crystal  symmetry  system  lab value  method  remark  computed electronic band gap [eV]
MgCd3Te4  Pmm2  -  -  DD-r²SCANH  -  2.3
monoclinic HgK₂Br₃Cl  Cm, #8  -  -  r²SCAN  -  2.4
monoclinic silver(I) metaphosphate (AgPO₃)  C2/m, #12  -  -  evGW0@r²SCAN  -  2.4
trigonal Sn₆STe₅  P-3m1, #164  -4.5% biaxial strain in the (10-10) plane, other dimensions held  -  r²SCAN  -  0.0
tetragonal SnPdLa₂  P4/mmm, #123  -  -  HSE  -  0.0
rhombohedral aluminium carbide  R-3m, #166  -1.5% biaxial strain in the (11-20) plane  unstrained Al4C3 (R-3m): band gap = 2.3 eV (single crystal, optical absorption)  PBEsol+D3  -  1.0
BaAu2O4  I41/a  -  -  WC  -  1.5
chalcopyrite zinc germanium diarsenide  -  -  band gap = 1.15 eV (chalcopyrite, at Γ)  HISS  -  1.5
orthorhombic MnCa₂O₃  Immm, #71  -  -  PBEsol+DMFT  -  4.6
LiBaZnF6  P312  -  -  GGA-PBEsol  doubtful: a missing or small moment may come from starting with too little spin, or none  0.0
orthorhombic SnFe₉Si₂  Immm, #71  -  -  LDA  -  0.0
orthorhombic B₄PAsSb₂  Amm2, #38  +1.5% biaxial strain in the (010) plane, other dimensions held  -  HSE  -  1.3